Measurements on BaF2 (Fm-3m) find a smallest direct gap of 11.0 eV (fluorite, single crystal, Γ15-Γ1 interband transition, above exciton peak, reflection spectra). cubic BaF2 (Fm-3m) was studied in GW (G0W0 from PBEsol), where its calculated smallest direct gap equals 9.847 eV.
Cd6SSe5 (P3m1) was studied in DFT (r2SCAN), where its volume equals 28.3 Å³ per atom.
trigonal ordered Zn0.75Hg0.25Se0.25S0.25Te0.5 (P3m1) (keeping the Cd3HgSeSTe2 lattice) was studied in DFT-PBEsol, where its mean distance to the nearest neighbour equals 2.629 Å and its mean distance from the Zn site to its 4 nearest neighbours equals 2.672 Å.
chalcopyrite LiInS2 (I-42d) was studied in PET-OMat-S+D3(BJ) (machine-learned potential), where its energy of formation equals -1.05 eV per atom.
Within SevenNet-0 (machine-learned potential), tetragonal ordered Hf0.5Zr0.5O2 (P-4m2) (+1.5% (001) biaxial strain, out-of-plane dimension fixed) is found to have a lowest optical phonon at the zone centre (negative if imaginary) of -37.21 cm⁻¹.
Within rigid-ion Morse (force field), orthorhombic ordered Sn0.5Ge0.5O2 (Cmmm) (biaxially strained by +1.5% in the (010) plane) (remark: without LO-TO splitting) is found to have a top optical phonon of 892 cm⁻¹.
Within DFT (r2SCAN), rhombohedral ordered Zr0.5Hf0.5S2 (R-3m) is found to have an energy of formation of -1.49 eV per atom.
ZrNbCu2 (Amm2) was studied in PET-OMat-S (machine-learned potential) (remark: without LO-TO splitting), where its top optical phonon equals 245 cm⁻¹.
trigonal ordered Cd0.5Hg0.5Se (P3m1) (under uniaxial strain of -2.4% in the [1-100] direction) was studied in DFT-PBE, where its energy relative to the unstrained cell equals 2.084 meV/atom and its uniaxial stress, positive in tension equals -0.890 GPa.
Within DFT (LDA), rhombohedral ordered Ba0.5Sr0.5HfO3 (R3m) is found to have a hole mass (harmonic mean over directions) of 1.179 m_e.
Within DFT (r2SCAN), FeB-type HfSi (+2% strain along the [100] axis, no transverse cell relaxation) is found to have a mean distance to the nearest neighbour of 2.582 Å, a shortest distance from Hf to its first shell of neighbours of 2.704 Å and a longest distance from Hf to its first shell of neighbours of 2.914 Å.
rhombohedral In6GaAs7 (R3m) was studied in SevenNet-0 (machine-learned potential), where its bulk modulus equals 42 GPa.
Within DFT-PBE, Zr2CoSn4 (Cmcm) is found to have a net moment of 0.09 μB per atom.
Within DFT-PBE, cubic Sm4FeCd (F-43m) is found to have a lattice constant a of 13.69 Å.
Within vdW-DF-C09, monoclinic AuAg7InSn (Pm) is found to have a density of states within about 0.2 eV of the Fermi level of 0.300 states/eV per atom.
Within DFT-PBE, Ba6MnBi5 (Pmmn) is found to have a volume of 42.4 Å³ per atom.
Within rev-vdW-DF2, monoclinic ordered Sn0.5Ge0.5O (Cm) is found to have a mean electron mass of 0.34 electron masses.
hexagonal ScCr6Ge6 (P6/mmm) was studied in DFT-PBE, where its energy of formation equals -0.19 eV per atom.
SnHfO3 (R-3) was studied in DFT (LDA), where its volume equals 15.8 Å³ per atom.
Within DFT-PBEsol, pyrochlore Yb2Ti2O7 (biaxially strained by +1.5% in the (001) plane) (remark: without LO-TO splitting) is found to have a top optical phonon of 780 cm⁻¹.
Within MACE-MPA-0 (machine-learned potential), tetragonal Rb2ScTa2O8 (P4/mmm) is found to have a volume of 16.5 Å³ per atom.
trigonal Sn3SSe5 (P3m1) was studied in DFT (LDA), where its mean electron mass equals 0.26 electron masses.
Within MACE-MPA-0+D3(BJ) (machine-learned potential), trigonal ordered In0.5Ga0.5S0.5Se0.5 (P3m1) (biaxially strained by +1.2% in the (0001) plane) is found to have a lowest optical phonon at the zone centre (negative if imaginary) of 20.13 cm⁻¹.
HfZrCl8 (P2) (-1.5% biaxial strain in the (001) plane) was studied in rev-vdW-DF2, where its mean electron mass equals 3.67 electron masses.
orthorhombic NbWCN (Pmm2) (biaxially strained by -3% in the (010) plane) was studied in DFT (r2SCAN), where its lowest optical phonon at the zone centre (negative if imaginary) equals 213.2 cm⁻¹.
Experimentally, NaGaO2 (Pna21) has a density of 3.91 g/cm³ (β-NaFeO2 type) and a = 5.498, b = 7.206, c = 5.298 Å (diffraction, on the paper's own axes). NaGaO2 (Pna21) was studied in DFT-PBE, where its density equals 3.767 g/cm³, its mean distance to the nearest neighbour equals 1.981 Å, its lattice constant a equals 5.623 Å, its lattice constant b equals 7.245 Å, its lattice constant c equals 5.397 Å and its mean distance from the Na site to its 4 nearest neighbours equals 2.339 Å.
Within DFT (r2SCAN), an atomically thin sheet of GeSSe (biaxial strain ε∥ = +0.8%) is found to have a calculated smallest direct gap of 1.010 eV.
Within DFT-PBEsol, tetragonal ordered Ge0.5Sn0.5S2 (I-4) is found to have a static permittivity of 9.6.
tetragonal AgScBi2O7 (I-4m2) (external pressure of 2.5 GPa) was studied in CHGNet 0.3.0 (machine-learned potential), where its volume equals 15.2 Å³ per atom.
Within HSE06@PBE, an atomically thin sheet of ordered Sn0.5Ge0.5Bi2Te4 (ΔL/L0 = +3% along the in-plane direction orthogonal to a shortest lattice vector, other dimensions clamped) is found to have a calculated smallest direct gap of 1.186 eV.
hexagonal IrCo3 (P-6m2) (biaxially strained by +2% in the (0001) plane) was studied in PET-OMat-S (machine-learned potential), where its volume equals 12.4 Å³ per atom.
tetragonal Pb4SnS3Te2 (I4mm) (+2% strain along the [110] axis, no transverse cell relaxation) was studied in DFT (LDA), where its mean distance to the nearest neighbour equals 2.889 Å, its shortest distance from Pb to its first shell of neighbours equals 2.834 Å and its longest distance from Pb to its first shell of neighbours equals 3.373 Å.